Ca2ZnWO6 in Fm-3m, No. 225 by HSE06@PBE => calculated minimum direct band gap 4.894 eV
PbHfS3 in R3c, No. 161, biaxially strained by -1.6% in the (0001) plane by B1WC => calculated minimum direct band gap 2.114 eV
Sr2CdO3 in I4/mmm, No. 139 by HSE06 hybrid DFT => calculated minimum direct band gap 3.193 eV
RbKCu4Cl4I2 in Pm, No. 6 by r2SCAN0 => calculated minimum direct band gap 4.422 eV
Ca2SiS4 in P21/m, No. 11, constrained to the Sr2SiS4 lattice by DD-r2SCANH => calculated minimum direct band gap 4.700 eV
Mg2Zn2S3Se in P3m1 by DFT-LDA => calculated minimum direct band gap 1.831 eV
Sr2PtNiO6 in R-3, No. 148 by mBEEF (remark: doubtful: the gap is so narrow that the bands may be crossed or inverted) => calculated minimum direct band gap 0.308 eV
Al4CO4 in Cmc21, No. 36, under uniaxial strain of -0.5% in the [100] direction by r2SCANh => calculated minimum direct band gap 5.207 eV, optical transition energy (median) 10.57 eV
KBaGeO3F in P-6m2, No. 187 by HSE06@PBE => calculated minimum direct band gap 4.587 eV
CsTlZn2Sb2 in P-3m1 by HSE06 hybrid DFT => calculated minimum direct band gap 0.783 eV
Cs3LuF6 in Fm-3m by PBE0 => calculated minimum direct band gap 8.403 eV
C22H14 in P-1, at 2 GPa by HISS => calculated minimum direct band gap 1.007 eV [experiment: C22H14 (P-1) at ambient pressure: optical gap 1.78 eV (10 K, reflectance and transmission)]
MgAl2SiO6 in R-3 by optB88-vdW => calculated minimum direct band gap 6.082 eV
Lu3InO6 in R-3, No. 148 by HSE06 hybrid DFT => calculated minimum direct band gap 5.122 eV
InCuTiCl6 in P312 by PBEsol0 (remark: doubtful) => calculated minimum direct band gap 1.841 eV
RbSeO2F in P21/m, No. 11, biaxially strained by -0.8% in the (001) plane by HSE03 => calculated minimum direct band gap 4.919 eV